First-principles data

tetragonal Ti2HgN2 (P4mm), at 10 GPa / PBEsol / lattice constant a: 3.819 Å / lattice constant c: 5.010 Å / density: 7.372 g/cm³ / mean distance to the nearest neighbour: 2.003 Å
hexagonal CsTiBr3 (P6_3/mmc), +1% biaxial strain in the (0001) plane / PBEsol / lattice constant a: 7.768 Å / lattice constant c: 5.820 Å / density: 4.591 g/cm³ / mean distance to the nearest neighbour: 2.849 Å / shortest distance from Br to its first shell of neighbours: 2.636 Å / longest distance from Br to its first shell of neighbours: 2.636 Å [lab value: unstrained CsTiBr3 (hexagonal, P63/mmc): a = 7.64, c = 6.16 Å]
monoclinic La2Ni7AlGe2 (P2/m) / PBE / lattice constant a: 5.167 Å / lattice constant b: 4.051 Å / lattice constant c: 8.797 Å / β of the conventional cell: 91.10 °
NiCu9 (P-6m2) / r2SCAN / lattice constant a: 2.513 Å / lattice constant c: 20.77 Å / density: 9.217 g/cm³ / mean distance to the nearest neighbour: 2.509 Å
BiRu2AsO6 (R3), +0.5% biaxial strain in the (0001) plane / PBEsol / lattice constant a: 5.654 Å / lattice constant c: 12.57 Å / density: 8.335 g/cm³ / mean distance to the nearest neighbour: 2.037 Å / shortest distance from As to its first shell of neighbours: 2.000 Å / longest distance from As to its first shell of neighbours: 2.000 Å
tetragonal ScPb2NbO6 (P4/mmm) / r2SCAN / lattice constant a: 4.062 Å / lattice constant c: 8.172 Å / density: 7.982 g/cm³ / mean distance to the nearest neighbour: 2.145 Å
rhombohedral Sn2CSi (R3m), +0.5% biaxial strain in the (0001) plane / PBE / lattice constant a: 3.940 Å / lattice constant c: 19.67 Å / density: 5.228 g/cm³ / mean distance to the nearest neighbour: 2.176 Å / shortest distance from Si to its first shell of neighbours: 1.897 Å / longest distance from Si to its first shell of neighbours: 1.897 Å
monoclinic CdZnCl4 (C2/m), -1.2% biaxial strain in the (100) plane / PBE+D3(BJ) / lattice constant a: 11.95 Å / lattice constant b: 3.647 Å / lattice constant c: 6.381 Å / density: 3.885 g/cm³ / mean distance to the nearest neighbour: 2.503 Å / shortest distance from Cd to its first shell of neighbours: 2.623 Å
orthorhombic TiV2NbO8 (Pmmm), +1.6% uniaxial strain along [100] / PBE / lattice constant a: 3.004 Å / lattice constant b: 6.543 Å / lattice constant c: 6.600 Å / density: 4.745 g/cm³ / mean distance to the nearest neighbour: 1.982 Å / shortest distance from O to its first shell of neighbours: 1.975 Å
orthorhombic Sc2ZrAs2S2 (Pmmm), -3% biaxial strain in the (010) plane / PBEsol / lattice constant a: 5.010 Å / lattice constant b: 5.313 Å / lattice constant c: 5.142 Å / density: 4.793 g/cm³ / mean distance to the nearest neighbour: 2.514 Å / shortest distance from As to its first shell of neighbours: 2.505 Å
trigonal InAl2BP4 (P3m1), +0.75% uniaxial strain along [0001] / r2SCAN / lattice constant a: 3.767 Å / lattice constant c: 12.78 Å / density: 3.209 g/cm³ / mean distance to the nearest neighbour: 2.259 Å / shortest distance from Al to its first shell of neighbours: 2.336 Å / longest distance from Al to its first shell of neighbours: 2.392 Å
orthorhombic HfNb2TiO8 (Cmm2), +4.5% biaxial strain in the (010) plane / PBEsol / lattice constant a: 7.034 Å / lattice constant b: 6.603 Å / lattice constant c: 6.402 Å / density: 6.033 g/cm³ / mean distance to the nearest neighbour: 2.003 Å / shortest distance from Nb to its first shell of neighbours: 1.939 Å
rhombohedral YbZnS2 (R-3m), at 2 GPa / PBE / lattice constant a: 3.800 Å / lattice constant c: 18.17 Å / density: 6.635 g/cm³ / mean distance to the nearest neighbour: 2.625 Å / shortest distance from Zn to its first shell of neighbours: 2.582 Å / longest distance from Zn to its first shell of neighbours: 2.582 Å
rhombohedral In4GaSb5 (R3m), -1% uniaxial strain along [11-20] / PBE / lattice constant a: 4.637 Å / lattice constant c: 56.88 Å / density: 5.389 g/cm³ / mean distance to the nearest neighbour: 2.811 Å / shortest distance from Ga to its first shell of neighbours: 2.702 Å / longest distance from Ga to its first shell of neighbours: 2.794 Å
orthorhombic TiTaW6 (Pmmm) / r2SCAN / lattice constant a: 3.182 Å / lattice constant b: 6.350 Å / lattice constant c: 6.391 Å / density: 17.13 g/cm³ / mean distance to the nearest neighbour: 2.747 Å / shortest distance from W to its first shell of neighbours: 2.736 Å
θ-Al2O3, +1% uniaxial strain along [010] / PBE / lattice constant a: 11.88 Å / lattice constant b: 2.970 Å / lattice constant c: 5.674 Å / density: 3.488 g/cm³ / mean distance to the nearest neighbour: 1.804 Å / shortest distance from Al to its first shell of neighbours: 1.771 Å [lab value: Al2O3 (C2/m): a = 11.86, c = 5.63 Å (powder, X-ray diffraction, on the paper's own axes); unstrained Al2O3 (θ, C2/m): density 3600 kg/m³, or 3.6 g/cm³ (approximate value)]
monoclinic Ti3IrSi4 (Pm), -2.25% uniaxial strain along [100] / r2SCAN / lattice constant a: 4.801 Å / lattice constant b: 3.776 Å / lattice constant c: 6.279 Å / density: 6.540 g/cm³ / mean distance to the nearest neighbour: 2.453 Å / shortest distance from Si to its first shell of neighbours: 2.402 Å
FeCoPt (C2/m), +2% biaxial strain in the (100) plane / PBEsol / lattice constant a: 8.524 Å / lattice constant b: 2.694 Å / lattice constant c: 7.461 Å / density: 13.31 g/cm³ / mean distance to the nearest neighbour: 2.554 Å / shortest distance from Fe to its first shell of neighbours: 2.542 Å
thortveitite-type In2Ge2O7 (C2/m), +2.4% biaxial strain in the (010) plane / PBE / lattice constant a: 6.927 Å / lattice constant b: 8.718 Å / lattice constant c: 5.129 Å / density: 5.347 g/cm³ / mean distance to the nearest neighbour: 1.845 Å / shortest distance from Ge to its first shell of neighbours: 1.755 Å [lab value: In2Ge2O7 (C2/m): a = 6.647, b = 8.773, c = 4.918 Å (300 K, X-ray diffraction, on the paper's own axes)]
ZrSeTe, ultrathin sheet / PBE / lattice constant a: 3.889 Å / mean distance to the nearest neighbour: 2.771 Å / height between the outermost atoms: 3.371 Å
tetragonal BiGaO3 (I4/mcm), at 9 GPa / PBE / lattice constant a: 5.383 Å / lattice constant c: 7.868 Å / density: 9.519 g/cm³ / mean distance to the nearest neighbour: 2.056 Å / mean distance from the Bi site to its 4 nearest neighbours: 2.434 Å
tetragonal Ru4RhCoAl6 (P4mm), +1.5% biaxial strain in the (001) plane / PBEsol / lattice constant a: 4.247 Å / lattice constant c: 8.773 Å / density: 7.638 g/cm³ / mean distance to the nearest neighbour: 2.570 Å / shortest distance from Rh to its first shell of neighbours: 2.589 Å / longest distance from Rh to its first shell of neighbours: 2.596 Å
NbW6 (C2/m), +1% biaxial strain in the (001) plane / PBE / lattice constant a: 18.60 Å / lattice constant b: 4.567 Å / lattice constant c: 2.744 Å / density: 17.13 g/cm³ / mean distance to the nearest neighbour: 2.744 Å / shortest distance from Nb to its first shell of neighbours: 2.744 Å
trigonal PdTe2 (P-3m1), +1% uniaxial strain along [1-100] / PBEsol / lattice constant a: 4.062 Å / lattice constant c: 5.069 Å / density: 8.350 g/cm³ / mean distance to the nearest neighbour: 2.698 Å / shortest distance from Pd to its first shell of neighbours: 2.698 Å / longest distance from Pd to its first shell of neighbours: 2.700 Å [lab value: unstrained PdTe2 (CdI2 type, P-3m1): density 8.29 g/cm³ (polycrystal); unstrained PdTe2 (trigonal 1T (CdI2 type), P-3m1): a = 4.037 Å (single crystal, X-ray diffraction)]
tetragonal Pb2FeNbO6 (P4/mmm), -2.4% biaxial strain in the (001) plane / PBE (remark: not the ground state) / lattice constant a: 3.892 Å / lattice constant c: 8.436 Å / density: 8.565 g/cm³ / mean distance to the nearest neighbour: 2.109 Å / shortest distance from Pb to its first shell of neighbours: 2.684 Å / longest distance from Pb to its first shell of neighbours: 3.066 Å [lab value: unstrained PbNb0.5Fe0.5O3 (alloy, rhombohedral perovskite, R3m): density 8.47 g/cm³ (ceramic, 298 K, X-ray density, X-ray diffraction)]
tetragonal TiNbO4 (I-4m2), -1.2% biaxial strain in the (001) plane / PBEsol / lattice constant a: 3.854 Å / lattice constant c: 9.790 Å / density: 4.676 g/cm³ / mean distance to the nearest neighbour: 1.973 Å / shortest distance from O to its first shell of neighbours: 1.973 Å / longest distance from O to its first shell of neighbours: 2.024 Å
Zr2CoCu (Pm), +0.75% uniaxial strain along [001] / PBEsol / lattice constant a: 3.287 Å / lattice constant b: 4.044 Å / lattice constant c: 5.235 Å / density: 7.709 g/cm³ / mean distance to the nearest neighbour: 2.623 Å / shortest distance from Co to its first shell of neighbours: 2.577 Å
Cs4NiAu6Ge2 (R-3m) / PBE / lattice constant a: 6.796 Å / lattice constant c: 28.15 Å
YScTa2O8 (P2), +0.75% uniaxial strain along [100] / LDA / lattice constant a: 5.001 Å / lattice constant b: 5.429 Å / lattice constant c: 5.119 Å / density: 7.481 g/cm³ / mean distance to the nearest neighbour: 1.954 Å / shortest distance from Y to its first shell of neighbours: 2.192 Å
orthorhombic Ta3NbC4 (Pmmm) / PBE / lattice constant a: 3.173 Å / lattice constant b: 4.466 Å / lattice constant c: 6.345 Å / density: 12.63 g/cm³ / mean distance to the nearest neighbour: 2.233 Å
FeNbTe4 (P2/m), at 3 GPa / rev-vdW-DF2 / lattice constant a: 6.125 Å / lattice constant b: 3.655 Å / lattice constant c: 6.307 Å / density: 7.754 g/cm³ / mean distance to the nearest neighbour: 2.627 Å / mean distance from the Te site to its 3 nearest neighbours: 2.680 Å
orthorhombic KAgMnO2 (Ama2) / PBE+U / lattice constant a: 7.018 Å / lattice constant b: 10.16 Å / lattice constant c: 9.497 Å